Calculated properties

According to HSE06, ordered W₀.₇₅Mo₀.₂₅O₃ (No. 75) has a calculated largest spacing between adjacent energy levels near the Fermi level of 1.372 eV and a calculated energy separation between the highest filled and lowest empty states of 1.372 eV.
At the PBE level, EuPd2Si2 (I4/mmm) shows a maximum site-projected spin moment of 6.578 μB.
Experimentally, InBr (Cmcm) has a band gap of 2.13 eV (single crystal, 2 K, wavelength-modulated absorption). At the PBE level, indium monobromide (InBr) (No. 63) shows a calculated bandgap of 1.27 eV.
At the PBEsol level, ordered Al₀.₇₅In₀.₂₅N (No. 221) shows a theoretical density of 5.429 g/cm3, a mean nearest-neighbour distance of 2.127 Å, a lattice parameter a of 4.255 Å, an average distance d_avg from Al to the 6 nearest atoms of 2.127 Å and an average distance d_avg from In to the 6 nearest atoms of 2.127 Å.